Simulation summary

[MACE-MPA-0 (machine-learned potential)] Ca2Al2O5 in Ima2: volume = 11.7 Å3/atom
[SCAN+rVV10] CaF2-type cobalt disilicide, +2% biaxial strain in the (111) plane: volume = 12.7 Å3/atom [experiment: unstrained CoSi2 (Fm-3m): volume 12.87 Å³/atom (diffraction)]
[PBEsol] Pb3SSe2 in C2/m, no. 12: volume = 27.5 Å3/atom
[MACE-MPA-0 (machine-learned potential)] SrNi2Si2 in I4/mmm, no. 139, -2.4% biaxial strain in the (001) plane: volume = 16.6 Å3/atom
[PET-OMat-S (machine-learned potential)] Fe2Pt in Fd-3m, no. 227: volume = 12.9 Å3/atom
[LDA] ZnZrRuRh in F-43m, no. 216: volume = 14.6 Å3/atom
[rSCAN] YTa2Si2C in P4/mmm: volume = 16.8 Å3/atom
[SevenNet-l3i5 (machine-learned potential)] NbNi6Ga in P-6m2, no. 187: volume = 11.9 Å3/atom
[PET-MAD-S 1.6 (machine-learned potential)] Al8PAs3Sb4 in R3m, no. 160: volume = 25.8 Å3/atom
[r2SCAN] Li2MgGeTe4 in I-4, no. 82, -1% biaxial strain in the (001) plane: volume = 31.3 Å3/atom
[PBEsol] Mg2Hg5S7 in R3m, no. 160: volume = 24.5 Å3/atom
[AM05] Sr2LuWO6 in C2/m, no. 12: volume = 13.6 Å3/atom
[PBEsol] rock-salt CaO in Fm-3m: volume = 13.5 Å3/atom [experiment: volume 13.97 Å³/atom (293 K, diffraction)]
[HSE06] InAl3Sb2P2 in P3m1, no. 156, +1% uniaxial strain along [1-100]: volume = 26.2 Å3/atom
[MACE-MPA-0 (machine-learned potential)] Ir3Pd3Ge2Si in Amm2, no. 38: volume = 14.7 Å3/atom
[PBEsol] Ba2SrCaSe4 in Cmmm: volume = 31.8 Å3/atom